Calculated properties

CGeSi₂ (Cm, no. 8), (010) facet, d_slab = 8.5 Å
functional: DFT-PBEsol
electron affinity χ: 4.88 eV

Pt (Fm-3m)
functional: DFT-PBE
direction-averaged Drude plasma frequency: 8.451 eV
product of resistivity and electron mean free path, averaged over directions: 3.616 10⁻¹⁶ Ω m²
experiment: plasma energy = 5.15 eV (Drude fit by eye to infrared optical constants)

trigonal platinum dibismuthide (P31m, no. 157), Bi-site In (In_Bi) (site 2 of 3), on 1 of 18 sublattice sites
functional: SevenNet-0 (machine-learned potential)
substitution energy: -0.22 eV

GaTe (R3m)
functional: PBE+D3(BJ)
average volume per atom: 29.8 Å³/atom
experiment: GaTe (C2/m): volume = 29.94 Å³/atom (diffraction)

ordered In₀.₅Ga₀.₅P (P3m1, no. 156), (11-20) facet, d_slab = 8.0 Å
functional: HSE06@PBE
calculated band-gap energy: 2.36 eV
experiment: bulk In0.5Ga0.5P (alloy, F-43m): band gap = 1.9 eV (298 K, direct, random alloy (disordered Ga/In))

AlGa₂In₃O₁₂Zn₃ (Cm, no. 8)
functional: MACE-MPA-0 (machine-learned potential)
bulk modulus B0: 153 GPa

titanium dioxide (P6₂22, no. 180)
functional: DFT-PBE
heat of formation: -3.03 eV per atom
experiment: TiO2 (TiO2 type): formation enthalpy = -945 kJ/mol

palladium diselenide (Pa-3, no. 205), (100) facet, d_slab = 12.4 Å
functional: DFT-PBE
specific surface energy: 0.21 J/m²

N₅Sc₄Y (R-3m, no. 166), N-site C (C_N) (site 2 of 3), on 1 of 15 sublattice sites
functional: DFT-PBEsol
unit-cell parameter a: 3.225 Å
c: 39.42 Å
⟨d⟩ from the doped site to its 6 NNs: 2.283 Å
change in average atomic volume: 0.771 %

N₂WZr (P-6m2, no. 187), neutral Zr interstitial (Zrᵢ), periodic cell with 32 atoms
functional: DFT-PBEsol
near-Fermi-level density of states (DOS, window half-width ≈ 0.4 eV): 0.400 states/eV per atom

CuPt (C2/m, no. 12), (100) facet, d_slab = 6.6 Å
functional: DFT (r2SCAN)
near-Fermi-level density of states (DOS, window half-width ≈ 0.2 eV): 0.817 states/eV per atom

CoGe₂RuV₂ (Pmn2₁, no. 31), (100) facet, d_slab = 9.4 Å
functional: DFT (LDA)
near-Fermi-level density of states (DOS, window half-width ≈ 0.2 eV): 1.047 states/eV per atom

monoclinic HfO2 (P21/c), (001) surface, 5.2 Å film
functional: MACE-MPA-0 (machine-learned potential)
specific surface energy: 0.98 J/m²

wurtzite gallium phosphide (P6₃mc, no. 186), (11-20) facet, d_slab = 7.8 Å
functional: HSE06@PBE
VBM depth below vacuum: 5.98 eV
experiment: GaP (F-43m): ionisation energy = 5.83 eV (photothreshold)

Ga3AsSb2 (Cm), neutral Ga vacancy (next to 1 As and 3 Sb), 30-atom cell, from the pure elements
functional: DFT-PBE
remark: doubtful
E_f: 2.17 eV

wurtzite aluminum nitride (P6₃mc, no. 186), (11-20) facet, d_slab = 9.3 Å
functional: DFT-PBE
specific surface energy: 2.41 J/m²

ordered Sn₀.₅Ge₀.₅O₂ (P2₁/c, no. 14), (010) facet, d_slab = 9.3 Å
functional: revPBE
specific surface energy: 0.72 J/m²

CoNiSi₂ (P2₁, no. 4)
functional: DFT-PBE
shortest interatomic distance: 2.320 Å

V2AlC MAX phase (P63/mmc), (10-10) surface, 7.6 Å film
functional: DFT-PBE
E_vac − EF: 4.02 eV

O₆Sr₂TiZr (I4/m, no. 87), (100) facet, d_slab = 5.6 Å
functional: DFT (LDA)
specific surface energy: 1.19 J/m²

ordered ZnS₀.₅Se₀.₅ (P3m1, no. 156), (11-20) facet, d_slab = 7.8 Å
functional: HSE06@PBE
calculated smallest valence-to-conduction band gap at the same k-point: 3.499 eV

GaInO₃ (R32, no. 155), O-site N (N_O) (next to 2 Ga and 2 In), 16.7% N substitution
functional: DFT-PBEsol
unit-cell parameter a: 5.311 Å
c: 13.90 Å
⟨d⟩ from the doped site to its 4 NNs: 2.107 Å
change in average atomic volume: 1.687 %

VZnZr (Imma, no. 74)
functional: DFT-PBE
average volume per atom: 16.9 Å³/atom

Ge₂SSnTe₂ (Cm, no. 8), (010) facet, d_slab = 6.3 Å
functional: DFT-PBE
VBM depth below vacuum: 4.76 eV